Simulation summary

HSE06 gives As<sub>2</sub>Ge<sub>2</sub>MoW (space group Cm) (temperature: 300) (remark: without scattering by electrons) a HSE06 BTE lattice thermal conductivity κ<sub>L</sub> in the best-conducting direction at 300 K of 21.97 W/m-K, a directionally averaged lattice thermal conductivity κ<sub>L</sub> of the isotopically pure crystal at 300 K from the HSE06 phonon BTE of 22.54 W/m-K, a BTE-calculated a-axis lattice thermal conductivity κ<sub>L</sub> at T = 300 K at the HSE06 level of 21.69 W/m-K, a lattice contribution to the thermal conductivity along b at 300 K (Boltzmann transport, HSE06 hybrid functional) of 21.97 W/m-K and a lattice thermal conductivity along the c axis at 300 K (BTE, HSE06) of 20.17 W/m-K.

HSE06 predicts that HgGa2GeP4 (space group Pmn2_1, No. 31) (temperature: 300, grain: 50) has a HSE06 BTE lattice thermal conductivity κ<sub>L</sub> in the best-conducting direction at 300 K of 14.49 W/m-K, a directionally averaged lattice thermal conductivity κ<sub>L</sub> of the isotopically pure crystal at 300 K from the HSE06 phonon BTE of 13.65 W/m-K, a HSE06-BTE ratio of four-phonon to total scattering for heat-conducting modes at T = 300 K of 10.2 %, a Λ<sub>50</sub> at 300 K (phonon BTE, HSE06) of 365.1 nm, a BTE-calculated a-axis lattice thermal conductivity κ<sub>L</sub> at T = 300 K at the HSE06 level of 14.49 W/m-K and a lattice contribution to the thermal conductivity along b at 300 K (Boltzmann transport, HSE06 hybrid functional) of 11.33 W/m-K.

HSE06 predicts that Cs2HgSnTe4 (space group I-42m) (temperature: 300) has a HSE06 BTE lattice thermal conductivity κ<sub>L</sub> in the best-conducting direction at 300 K of 0.82 W/m-K, a directionally averaged lattice thermal conductivity κ<sub>L</sub> of the isotopically pure crystal at 300 K from the HSE06 phonon BTE of 0.46 W/m-K, a HSE06-BTE ratio of four-phonon to total scattering for heat-conducting modes at T = 300 K of 14.9 %, a Λ<sub>50</sub> at 300 K (phonon BTE, HSE06) of 8.4 nm, a BTE-calculated a-axis lattice thermal conductivity κ<sub>L</sub> at T = 300 K at the HSE06 level of 0.28 W/m-K and a lattice contribution to the thermal conductivity along b at 300 K (Boltzmann transport, HSE06 hybrid functional) of 0.28 W/m-K.

HSE06 predicts that AsGeO<sub>6</sub>Y (space group P312) (temperature: 300) has a HSE06 BTE lattice thermal conductivity κ<sub>L</sub> in the best-conducting direction at 300 K of 16.58 W/m-K, a directionally averaged lattice thermal conductivity κ<sub>L</sub> of the isotopically pure crystal at 300 K from the HSE06 phonon BTE of 15.19 W/m-K, a HSE06-BTE ratio of four-phonon to total scattering for heat-conducting modes at T = 300 K of 2.8 %, a Λ<sub>50</sub> at 300 K (phonon BTE, HSE06) of 43.3 nm, a BTE-calculated a-axis lattice thermal conductivity κ<sub>L</sub> at T = 300 K at the HSE06 level of 16.58 W/m-K and a lattice contribution to the thermal conductivity along b at 300 K (Boltzmann transport, HSE06 hybrid functional) of 16.58 W/m-K.

HSE06 gives half-Heusler RhScTe (temperature: 300) a HSE06 BTE lattice thermal conductivity κ<sub>L</sub> in the best-conducting direction at 300 K of 14.68 W/m-K, a directionally averaged lattice thermal conductivity κ<sub>L</sub> of the isotopically pure crystal at 300 K from the HSE06 phonon BTE of 14.99 W/m-K, a HSE06-BTE ratio of four-phonon to total scattering for heat-conducting modes at T = 300 K of 4.8 %, a Λ<sub>50</sub> at 300 K (phonon BTE, HSE06) of 49.9 nm, a BTE-calculated a-axis lattice thermal conductivity κ<sub>L</sub> at T = 300 K at the HSE06 level of 14.68 W/m-K and a lattice contribution to the thermal conductivity along b at 300 K (Boltzmann transport, HSE06 hybrid functional) of 14.68 W/m-K.

HSE06 gives F<sub>4</sub>Fe (space group C2/c) (temperature: 300) (remark: without scattering by spins) a HSE06 BTE lattice thermal conductivity κ<sub>L</sub> in the best-conducting direction at 300 K of 1.38 W/m-K, a directionally averaged lattice thermal conductivity κ<sub>L</sub> of the isotopically pure crystal at 300 K from the HSE06 phonon BTE of 1.11 W/m-K, a BTE-calculated a-axis lattice thermal conductivity κ<sub>L</sub> at T = 300 K at the HSE06 level of 1.38 W/m-K, a lattice contribution to the thermal conductivity along b at 300 K (Boltzmann transport, HSE06 hybrid functional) of 1.38 W/m-K and a lattice thermal conductivity along the c axis at 300 K (BTE, HSE06) of 0.58 W/m-K.

HSE06 predicts that Al<sub>10</sub>BeO<sub>16</sub> (space group R3m) (temperature: 300, grain: 20) has a HSE06 BTE lattice thermal conductivity κ<sub>L</sub> in the best-conducting direction at 300 K of 16.98 W/m-K, a directionally averaged lattice thermal conductivity κ<sub>L</sub> of the isotopically pure crystal at 300 K from the HSE06 phonon BTE of 16.51 W/m-K, a HSE06-BTE ratio of four-phonon to total scattering for heat-conducting modes at T = 300 K of 3.2 %, a Λ<sub>50</sub> at 300 K (phonon BTE, HSE06) of 38.1 nm, a BTE-calculated a-axis lattice thermal conductivity κ<sub>L</sub> at T = 300 K at the HSE06 level of 16.26 W/m-K and a lattice contribution to the thermal conductivity along b at 300 K (Boltzmann transport, HSE06 hybrid functional) of 16.26 W/m-K.

HSE06 gives beta-Y2Si2O7 (space group C2/m) (temperature: 300) a HSE06 BTE lattice thermal conductivity κ<sub>L</sub> in the best-conducting direction at 300 K of 11.48 W/m-K, a directionally averaged lattice thermal conductivity κ<sub>L</sub> of the isotopically pure crystal at 300 K from the HSE06 phonon BTE of 9.51 W/m-K, a HSE06-BTE ratio of four-phonon to total scattering for heat-conducting modes at T = 300 K of 12.8 %, a Λ<sub>50</sub> at 300 K (phonon BTE, HSE06) of 51.3 nm, a BTE-calculated a-axis lattice thermal conductivity κ<sub>L</sub> at T = 300 K at the HSE06 level of 11.48 W/m-K and a lattice contribution to the thermal conductivity along b at 300 K (Boltzmann transport, HSE06 hybrid functional) of 7.40 W/m-K. In experiments on it, the thermal conductivity is 5.4 W/(m K) (295 K).

HSE06+D3 predicts that As<sub>2</sub>Ge<sub>5</sub>Si<sub>7</sub> (space group P3m1) (temperature: 300) has a HSE06 BTE lattice thermal conductivity κ<sub>L</sub> in the best-conducting direction at 300 K of 67.24 W/m-K, a directionally averaged lattice thermal conductivity κ<sub>L</sub> of the isotopically pure crystal at 300 K from the HSE06 phonon BTE of 56.25 W/m-K, a HSE06-BTE ratio of four-phonon to total scattering for heat-conducting modes at T = 300 K of 7.9 %, a Λ<sub>50</sub> at 300 K (phonon BTE, HSE06) of 248.7 nm, a BTE-calculated a-axis lattice thermal conductivity κ<sub>L</sub> at T = 300 K at the HSE06 level of 67.24 W/m-K and a lattice contribution to the thermal conductivity along b at 300 K (Boltzmann transport, HSE06 hybrid functional) of 67.24 W/m-K.

HSE06 predicts that LiAlGe2Si5As2 (space group P3m1) (temperature: 300) has a HSE06 BTE lattice thermal conductivity κ<sub>L</sub> in the best-conducting direction at 300 K of 34.92 W/m-K, a directionally averaged lattice thermal conductivity κ<sub>L</sub> of the isotopically pure crystal at 300 K from the HSE06 phonon BTE of 25.85 W/m-K, a HSE06-BTE ratio of four-phonon to total scattering for heat-conducting modes at T = 300 K of 8.3 %, a Λ<sub>50</sub> at 300 K (phonon BTE, HSE06) of 92.8 nm, a BTE-calculated a-axis lattice thermal conductivity κ<sub>L</sub> at T = 300 K at the HSE06 level of 34.92 W/m-K and a lattice contribution to the thermal conductivity along b at 300 K (Boltzmann transport, HSE06 hybrid functional) of 34.92 W/m-K.

HSE06 predicts that Ga<sub>2</sub>GeN<sub>4</sub>Zn (space group I-42m) (temperature: 300, grain: 2) has a HSE06 BTE lattice thermal conductivity κ<sub>L</sub> in the best-conducting direction at 300 K of 92.67 W/m-K, a directionally averaged lattice thermal conductivity κ<sub>L</sub> of the isotopically pure crystal at 300 K from the HSE06 phonon BTE of 100.07 W/m-K, a HSE06-BTE ratio of four-phonon to total scattering for heat-conducting modes at T = 300 K of 3.1 %, a Λ<sub>50</sub> at 300 K (phonon BTE, HSE06) of 355.5 nm, a BTE-calculated a-axis lattice thermal conductivity κ<sub>L</sub> at T = 300 K at the HSE06 level of 88.82 W/m-K and a lattice contribution to the thermal conductivity along b at 300 K (Boltzmann transport, HSE06 hybrid functional) of 88.82 W/m-K.

HSE06 gives Ga<sub>3</sub>LiP<sub>4</sub>Sn (space group R3m) (temperature: 300) a HSE06 BTE lattice thermal conductivity κ<sub>L</sub> in the best-conducting direction at 300 K of 18.56 W/m-K, a directionally averaged lattice thermal conductivity κ<sub>L</sub> of the isotopically pure crystal at 300 K from the HSE06 phonon BTE of 14.48 W/m-K, a HSE06-BTE ratio of four-phonon to total scattering for heat-conducting modes at T = 300 K of 11.6 %, a Λ<sub>50</sub> at 300 K (phonon BTE, HSE06) of 103.8 nm, a BTE-calculated a-axis lattice thermal conductivity κ<sub>L</sub> at T = 300 K at the HSE06 level of 18.56 W/m-K and a lattice contribution to the thermal conductivity along b at 300 K (Boltzmann transport, HSE06 hybrid functional) of 18.56 W/m-K.

HSE06 gives AgAs<sub>2</sub>GaK<sub>2</sub> (space group Ibam) (temperature: 300) a HSE06 BTE lattice thermal conductivity κ<sub>L</sub> in the best-conducting direction at 300 K of 1.08 W/m-K, a directionally averaged lattice thermal conductivity κ<sub>L</sub> of the isotopically pure crystal at 300 K from the HSE06 phonon BTE of 0.81 W/m-K, a HSE06-BTE ratio of four-phonon to total scattering for heat-conducting modes at T = 300 K of 14.0 %, a Λ<sub>50</sub> at 300 K (phonon BTE, HSE06) of 14.0 nm, a BTE-calculated a-axis lattice thermal conductivity κ<sub>L</sub> at T = 300 K at the HSE06 level of 0.77 W/m-K and a lattice contribution to the thermal conductivity along b at 300 K (Boltzmann transport, HSE06 hybrid functional) of 0.57 W/m-K.

HSE06 gives O<sub>4</sub>SbSc (space group Cmmm) (temperature: 300) a HSE06 BTE lattice thermal conductivity κ<sub>L</sub> in the best-conducting direction at 300 K of 52.86 W/m-K, a directionally averaged lattice thermal conductivity κ<sub>L</sub> of the isotopically pure crystal at 300 K from the HSE06 phonon BTE of 34.42 W/m-K, a HSE06-BTE ratio of four-phonon to total scattering for heat-conducting modes at T = 300 K of 3.0 %, a Λ<sub>50</sub> at 300 K (phonon BTE, HSE06) of 62.1 nm, a BTE-calculated a-axis lattice thermal conductivity κ<sub>L</sub> at T = 300 K at the HSE06 level of 30.90 W/m-K and a lattice contribution to the thermal conductivity along b at 300 K (Boltzmann transport, HSE06 hybrid functional) of 18.91 W/m-K.

HSE06 predicts that CaO<sub>3</sub>Pd (space group Cmcm) (temperature: 300) has a HSE06 BTE lattice thermal conductivity κ<sub>L</sub> in the best-conducting direction at 300 K of 41.11 W/m-K, a directionally averaged lattice thermal conductivity κ<sub>L</sub> of the isotopically pure crystal at 300 K from the HSE06 phonon BTE of 25.66 W/m-K, a HSE06-BTE ratio of four-phonon to total scattering for heat-conducting modes at T = 300 K of 5.0 %, a Λ<sub>50</sub> at 300 K (phonon BTE, HSE06) of 34.5 nm, a BTE-calculated a-axis lattice thermal conductivity κ<sub>L</sub> at T = 300 K at the HSE06 level of 41.11 W/m-K and a lattice contribution to the thermal conductivity along b at 300 K (Boltzmann transport, HSE06 hybrid functional) of 12.16 W/m-K.

HSE06 gives LaO<sub>4</sub>Y (space group Cm) (temperature: 300) a HSE06 BTE lattice thermal conductivity κ<sub>L</sub> in the best-conducting direction at 300 K of 8.46 W/m-K, a directionally averaged lattice thermal conductivity κ<sub>L</sub> of the isotopically pure crystal at 300 K from the HSE06 phonon BTE of 7.43 W/m-K, a HSE06-BTE ratio of four-phonon to total scattering for heat-conducting modes at T = 300 K of 5.0 %, a Λ<sub>50</sub> at 300 K (phonon BTE, HSE06) of 27.2 nm, a BTE-calculated a-axis lattice thermal conductivity κ<sub>L</sub> at T = 300 K at the HSE06 level of 8.31 W/m-K and a lattice contribution to the thermal conductivity along b at 300 K (Boltzmann transport, HSE06 hybrid functional) of 7.91 W/m-K.

HSE06 predicts that Mg<sub>3</sub>NiO<sub>4</sub> (space group Pm-3m) (temperature: 300) (remark: without scattering by spins) has a HSE06 BTE lattice thermal conductivity κ<sub>L</sub> in the best-conducting direction at 300 K of 38.77 W/m-K, a directionally averaged lattice thermal conductivity κ<sub>L</sub> of the isotopically pure crystal at 300 K from the HSE06 phonon BTE of 40.80 W/m-K, a BTE-calculated a-axis lattice thermal conductivity κ<sub>L</sub> at T = 300 K at the HSE06 level of 38.77 W/m-K, a lattice contribution to the thermal conductivity along b at 300 K (Boltzmann transport, HSE06 hybrid functional) of 38.77 W/m-K and a lattice thermal conductivity along the c axis at 300 K (BTE, HSE06) of 38.77 W/m-K.

HSE06 predicts that GeSi<sub>4</sub>Sn (space group R-3m) (temperature: 300) (remark: k-mesh untested) has a HSE06 BTE lattice thermal conductivity κ<sub>L</sub> in the best-conducting direction at 300 K of 49.35 W/m-K, a directionally averaged lattice thermal conductivity κ<sub>L</sub> of the isotopically pure crystal at 300 K from the HSE06 phonon BTE of 41.96 W/m-K, a BTE-calculated a-axis lattice thermal conductivity κ<sub>L</sub> at T = 300 K at the HSE06 level of 49.35 W/m-K, a lattice contribution to the thermal conductivity along b at 300 K (Boltzmann transport, HSE06 hybrid functional) of 49.35 W/m-K and a lattice thermal conductivity along the c axis at 300 K (BTE, HSE06) of 15.64 W/m-K.

HSE06 predicts that C<sub>3</sub>N<sub>6</sub>Y<sub>2</sub> (space group C2/m) has a HSE06 BTE lattice thermal conductivity κ<sub>L</sub> in the best-conducting direction at 300 K of 12.50 W/m-K.

HSE06 predicts that zircon-type O<sub>4</sub>ScV (space group I4<sub>1</sub>/amd) (temperature: 300) has a HSE06 BTE lattice thermal conductivity κ<sub>L</sub> in the best-conducting direction at 300 K of 3.60 W/m-K, a directionally averaged lattice thermal conductivity κ<sub>L</sub> of the isotopically pure crystal at 300 K from the HSE06 phonon BTE of 3.57 W/m-K, a HSE06-BTE ratio of four-phonon to total scattering for heat-conducting modes at T = 300 K of 14.8 %, a Λ<sub>50</sub> at 300 K (phonon BTE, HSE06) of 2.6 nm, a BTE-calculated a-axis lattice thermal conductivity κ<sub>L</sub> at T = 300 K at the HSE06 level of 3.60 W/m-K and a lattice contribution to the thermal conductivity along b at 300 K (Boltzmann transport, HSE06 hybrid functional) of 3.60 W/m-K.

HSE06 gives Al<sub>2</sub>O<sub>11</sub>Ta<sub>6</sub> (space group P-3m1) (temperature: 300) a HSE06 BTE lattice thermal conductivity κ<sub>L</sub> in the best-conducting direction at 300 K of 30.56 W/m-K, a directionally averaged lattice thermal conductivity κ<sub>L</sub> of the isotopically pure crystal at 300 K from the HSE06 phonon BTE of 26.47 W/m-K, a HSE06-BTE ratio of four-phonon to total scattering for heat-conducting modes at T = 300 K of 1.6 %, a Λ<sub>50</sub> at 300 K (phonon BTE, HSE06) of 207.3 nm, a BTE-calculated a-axis lattice thermal conductivity κ<sub>L</sub> at T = 300 K at the HSE06 level of 30.56 W/m-K and a lattice contribution to the thermal conductivity along b at 300 K (Boltzmann transport, HSE06 hybrid functional) of 30.56 W/m-K.

HSE06 predicts that As<sub>2</sub>SeSnZn<sub>2</sub> (space group I-4m2) (temperature: 300) has a HSE06 BTE lattice thermal conductivity κ<sub>L</sub> in the best-conducting direction at 300 K of 15.87 W/m-K, a directionally averaged lattice thermal conductivity κ<sub>L</sub> of the isotopically pure crystal at 300 K from the HSE06 phonon BTE of 14.44 W/m-K, a HSE06-BTE ratio of four-phonon to total scattering for heat-conducting modes at T = 300 K of 11.2 %, a Λ<sub>50</sub> at 300 K (phonon BTE, HSE06) of 177.0 nm, a BTE-calculated a-axis lattice thermal conductivity κ<sub>L</sub> at T = 300 K at the HSE06 level of 15.87 W/m-K and a lattice contribution to the thermal conductivity along b at 300 K (Boltzmann transport, HSE06 hybrid functional) of 15.87 W/m-K.

HSE06 predicts that AlGa<sub>3</sub>N<sub>4</sub> (space group I-42m) (temperature: 300) has a HSE06 BTE lattice thermal conductivity κ<sub>L</sub> in the best-conducting direction at 300 K of 124.08 W/m-K, a directionally averaged lattice thermal conductivity κ<sub>L</sub> of the isotopically pure crystal at 300 K from the HSE06 phonon BTE of 134.33 W/m-K, a HSE06-BTE ratio of four-phonon to total scattering for heat-conducting modes at T = 300 K of 2.5 %, a Λ<sub>50</sub> at 300 K (phonon BTE, HSE06) of 388.9 nm, a BTE-calculated a-axis lattice thermal conductivity κ<sub>L</sub> at T = 300 K at the HSE06 level of 124.08 W/m-K and a lattice contribution to the thermal conductivity along b at 300 K (Boltzmann transport, HSE06 hybrid functional) of 124.08 W/m-K.

HSE06 predicts that cubic double perovskite AlO<sub>6</sub>Sr<sub>2</sub>Ta (temperature: 300) has a HSE06 BTE lattice thermal conductivity κ<sub>L</sub> in the best-conducting direction at 300 K of 9.11 W/m-K, a directionally averaged lattice thermal conductivity κ<sub>L</sub> of the isotopically pure crystal at 300 K from the HSE06 phonon BTE of 9.15 W/m-K, a HSE06-BTE ratio of four-phonon to total scattering for heat-conducting modes at T = 300 K of 15.9 %, a Λ<sub>50</sub> at 300 K (phonon BTE, HSE06) of 7.0 nm, a BTE-calculated a-axis lattice thermal conductivity κ<sub>L</sub> at T = 300 K at the HSE06 level of 9.11 W/m-K and a lattice contribution to the thermal conductivity along b at 300 K (Boltzmann transport, HSE06 hybrid functional) of 9.11 W/m-K.

HSE06 predicts that Sr3Ir2O8 (space group P-6) (temperature: 300) (remark: without scattering by spins) has a HSE06 BTE lattice thermal conductivity κ<sub>L</sub> in the best-conducting direction at 300 K of 11.47 W/m-K, a directionally averaged lattice thermal conductivity κ<sub>L</sub> of the isotopically pure crystal at 300 K from the HSE06 phonon BTE of 5.99 W/m-K, a BTE-calculated a-axis lattice thermal conductivity κ<sub>L</sub> at T = 300 K at the HSE06 level of 3.04 W/m-K, a lattice contribution to the thermal conductivity along b at 300 K (Boltzmann transport, HSE06 hybrid functional) of 3.04 W/m-K and a lattice thermal conductivity along the c axis at 300 K (BTE, HSE06) of 11.47 W/m-K.

HSE06 predicts that Ba<sub>3</sub>Lu<sub>2</sub>O<sub>9</sub>Tm<sub>2</sub> (space group R3) (temperature: 300) has a HSE06 BTE lattice thermal conductivity κ<sub>L</sub> in the best-conducting direction at 300 K of 1.74 W/m-K, a directionally averaged lattice thermal conductivity κ<sub>L</sub> of the isotopically pure crystal at 300 K from the HSE06 phonon BTE of 1.45 W/m-K, a HSE06-BTE ratio of four-phonon to total scattering for heat-conducting modes at T = 300 K of 9.9 %, a Λ<sub>50</sub> at 300 K (phonon BTE, HSE06) of 5.7 nm, a BTE-calculated a-axis lattice thermal conductivity κ<sub>L</sub> at T = 300 K at the HSE06 level of 1.30 W/m-K and a lattice contribution to the thermal conductivity along b at 300 K (Boltzmann transport, HSE06 hybrid functional) of 1.30 W/m-K.

HSE06 predicts that As<sub>3</sub>B<sub>4</sub>P (space group P-43m) (temperature: 300) has a HSE06 BTE lattice thermal conductivity κ<sub>L</sub> in the best-conducting direction at 300 K of 442.00 W/m-K, a directionally averaged lattice thermal conductivity κ<sub>L</sub> of the isotopically pure crystal at 300 K from the HSE06 phonon BTE of 470.26 W/m-K, a HSE06-BTE ratio of four-phonon to total scattering for heat-conducting modes at T = 300 K of 7.0 %, a Λ<sub>50</sub> at 300 K (phonon BTE, HSE06) of 683.5 nm, a BTE-calculated a-axis lattice thermal conductivity κ<sub>L</sub> at T = 300 K at the HSE06 level of 442.00 W/m-K and a lattice contribution to the thermal conductivity along b at 300 K (Boltzmann transport, HSE06 hybrid functional) of 442.00 W/m-K.

HSE06 gives delafossite CuO<sub>2</sub>Rh (temperature: 300) a HSE06 BTE lattice thermal conductivity κ<sub>L</sub> in the best-conducting direction at 300 K of 117.88 W/m-K, a directionally averaged lattice thermal conductivity κ<sub>L</sub> of the isotopically pure crystal at 300 K from the HSE06 phonon BTE of 116.40 W/m-K, a HSE06-BTE ratio of four-phonon to total scattering for heat-conducting modes at T = 300 K of 12.5 %, a Λ<sub>50</sub> at 300 K (phonon BTE, HSE06) of 150.2 nm, a BTE-calculated a-axis lattice thermal conductivity κ<sub>L</sub> at T = 300 K at the HSE06 level of 117.88 W/m-K and a lattice contribution to the thermal conductivity along b at 300 K (Boltzmann transport, HSE06 hybrid functional) of 117.88 W/m-K.

HSE06+D3 gives Al<sub>2</sub>N<sub>4</sub>OSiW (space group P3m1) (temperature: 300) a HSE06 BTE lattice thermal conductivity κ<sub>L</sub> in the best-conducting direction at 300 K of 226.72 W/m-K, a directionally averaged lattice thermal conductivity κ<sub>L</sub> of the isotopically pure crystal at 300 K from the HSE06 phonon BTE of 161.24 W/m-K, a HSE06-BTE ratio of four-phonon to total scattering for heat-conducting modes at T = 300 K of 2.0 %, a Λ<sub>50</sub> at 300 K (phonon BTE, HSE06) of 158.4 nm, a BTE-calculated a-axis lattice thermal conductivity κ<sub>L</sub> at T = 300 K at the HSE06 level of 226.72 W/m-K and a lattice contribution to the thermal conductivity along b at 300 K (Boltzmann transport, HSE06 hybrid functional) of 226.72 W/m-K.

HSE06 predicts that rhombohedral LaAlO3 (space group R-3c) (temperature: 300) has a HSE06 BTE lattice thermal conductivity κ<sub>L</sub> in the best-conducting direction at 300 K of 10.33 W/m-K, a directionally averaged lattice thermal conductivity κ<sub>L</sub> of the isotopically pure crystal at 300 K from the HSE06 phonon BTE of 8.88 W/m-K, a HSE06-BTE ratio of four-phonon to total scattering for heat-conducting modes at T = 300 K of 11.0 %, a Λ<sub>50</sub> at 300 K (phonon BTE, HSE06) of 3.8 nm, a BTE-calculated a-axis lattice thermal conductivity κ<sub>L</sub> at T = 300 K at the HSE06 level of 8.15 W/m-K and a lattice contribution to the thermal conductivity along b at 300 K (Boltzmann transport, HSE06 hybrid functional) of 8.15 W/m-K. In the lab, LaAlO3 (R-3c) shows a thermal conductivity of 11.5 W/(m K) (295 K, dc heated bar).

HSE06 gives CuS<sub>7</sub>SnY<sub>3</sub> (space group P6<sub>3</sub>) a HSE06 BTE lattice thermal conductivity κ<sub>L</sub> in the best-conducting direction at 300 K of 1.43 W/m-K.

HSE06 gives O<sub>7</sub>Pd<sub>3</sub>Zn (space group R-3) (temperature: 300) a HSE06 BTE lattice thermal conductivity κ<sub>L</sub> in the best-conducting direction at 300 K of 58.79 W/m-K, a directionally averaged lattice thermal conductivity κ<sub>L</sub> of the isotopically pure crystal at 300 K from the HSE06 phonon BTE of 43.91 W/m-K, a HSE06-BTE ratio of four-phonon to total scattering for heat-conducting modes at T = 300 K of 6.0 %, a Λ<sub>50</sub> at 300 K (phonon BTE, HSE06) of 294.6 nm, a BTE-calculated a-axis lattice thermal conductivity κ<sub>L</sub> at T = 300 K at the HSE06 level of 58.79 W/m-K and a lattice contribution to the thermal conductivity along b at 300 K (Boltzmann transport, HSE06 hybrid functional) of 58.79 W/m-K.